Calculations on MnTa2O6 (P42/mnm) with PBE yield a heat of formation of -2.5 eV atom⁻¹.

With r2SCAN linear response, Monte Carlo, we obtain for tetragonal CaFeO₂ (No. 113) a linear-response Néel temperature TN of 402 K. As measured, CaFeO2 (P-421m) has a Néel temperature of 420 K.